First-principles data

[DFT-PBEsol] Au₂SiSe₃ in Cmc2₁ (remark: doubtful): mean electronic relative permittivity = 8.263, long-wavelength refractive index (mean over directions) = 2.875
[DFT-PBEsol] RbBaAs in P4/nmm (remark: doubtful): mean electronic relative permittivity = 6.168, mean lattice thermal conductivity at 300 K = 1.294 W/(m K), lattice thermal conductivity across the c axis at 300 K = 1.393 W/(m K), lattice thermal conductivity along the c axis at 300 K = 1.095 W/(m K), mean lattice thermal conductivity at 300 K with a single isotope of each element = 1.295 W/(m K), long-wavelength refractive index (mean over directions) = 2.484
[PBEsol+DMFT] BaRuPb2O6 in R-3, on the lattice of CaRuPb2O6: largest lasting moment of a d shell in the paramagnet = 1.027 μB, largest instantaneous moment of a d shell = 1.918 μB, mass enhancement of the quasiparticles = 2.092
[r2SCAN+D3(BJ)] N in C2/c, -1% uniaxial strain along [001]: volume = 20 Å³/atom
[DFT-PBEsol] BaGeAs₂O₈ in C2/m, (001) in-plane biaxial strain of +1% (remark: without LO-TO splitting): top optical phonon = 892 cm-1
[DFT-HSE06] half-Heusler LuPtBi in F-43m (remark: doubtful: it includes the strain energy of another functional's geometry): energy of formation = -1.2 eV/atom
[DFT-PBEsol] Pd₅In in Cmmm: elastic Debye temperature = 291.6 K
[DFT-HSE06] WO₃ in Pbcm, -0.75% uniaxial deformation along [100]: longest distance from O to its first shell of neighbours = 1.886 Å
[DFT-HSE06] ScAg₄Al in F4̄3m, in the ScCu₄Al lattice (remark: without LO-TO splitting): top optical phonon = 477 cm-1
[DFT-PBEsol] TiIr in Cmmm, +1.5% biaxial strain in the (001) plane, other dimensions held: density of states within about 0.2 eV of the Fermi level = 0.788 states/eV per atom, mean Fermi velocity = 3.591 10⁵ m/s, energy relative to the unstrained cell = 11.26 meV/atom, mean in-plane stress, positive in tension = 7.982 GPa
[DFT-PBEsol] MgCdZn2S4 in R3m: static permittivity = 9
[GW (G0W0@HSE06)] 4H-ZnS, P = 2.5 GPa: calculated smallest direct gap = 4.055 eV; vs experiment: ZnS (4H, P63mc) at ambient pressure: band gap 3.85 eV
[DFT-r2SCAN] Zr₂NbN in P6₃/mmc: density of states within about 0.2 eV of the Fermi level = 0.852 states/eV per atom
[DFT-r2SCAN] Ta₂RhNiCu₂Al₂ in P4̄m2, in the Hf₂RhNiCu₂Al₂ lattice: density of states within about 0.2 eV of the Fermi level = 0.318 states/eV per atom
[DFT-r2SCAN] GaAl₂InAs₂PSb in Pm: volume = 25 Å³/atom
[r2SCAN0] ordered Cd₀.₇₅Hg₀.₂₅Te in R3m: calculated band gap = 1.8 eV; vs experiment: Cd0.75Hg0.25Te (alloy, F-43m): optical gap 1.03 eV (film, electrodeposited, annealed at 300 C, optical absorption)
[DFT (LDA)] Sn₃S₂Se₄ in Cm, (001) in-plane biaxial strain of +1.5%: calculated band gap = 0.6 eV
[MACE-MPA-0+D3(BJ) (machine-learned potential)] K₂LiSb in F4̄3m (remark: doubtful: the cell is unstable against strain in DFT): longitudinal speed of sound in a polycrystal = 3.449 km/s, transverse speed of sound in a polycrystal = 1.687 km/s, elastic Debye temperature = 186.7 K
[DFT-PBEsol] WNi₄ in I4/mmm, in the WRh₄ lattice: net moment = 0.3 μB/atom
[DFT-PBEsol] ordered In₀.₅Al₀.₅Se in Cc (remark: doubtful: it relaxed to a cell whose proportions differ from the given one's by over 8%): bulk modulus = 27 GPa
[DFT-PBEsol] HgCd₄STe₄ in R3m: elastic constant C44 = 12.37 GPa, Poisson's ratio (Hill average) = 0.354, longitudinal speed of sound in a polycrystal = 3.187 km/s, transverse speed of sound in a polycrystal = 1.517 km/s, elastic Debye temperature = 159.6 K
[DFT-r2SCAN] SrHgSn in P6₃mc: density of states within about 0.2 eV of the Fermi level = 0.133 states/eV per atom
[DFT-PBEsol] CuGaSeTe in I2₁2₁2₁, (100) in-plane biaxial strain of +1.6%: calculated band gap = 0.0 eV; vs experiment: CuGaSeTe (I-42d): band gap 1.5 eV (film, optical transmittance and reflectance)
[DFT-r2SCAN] BaAu₂GaGe in F222: density of states within about 0.4 eV of the Fermi level = 0.442 states/eV per atom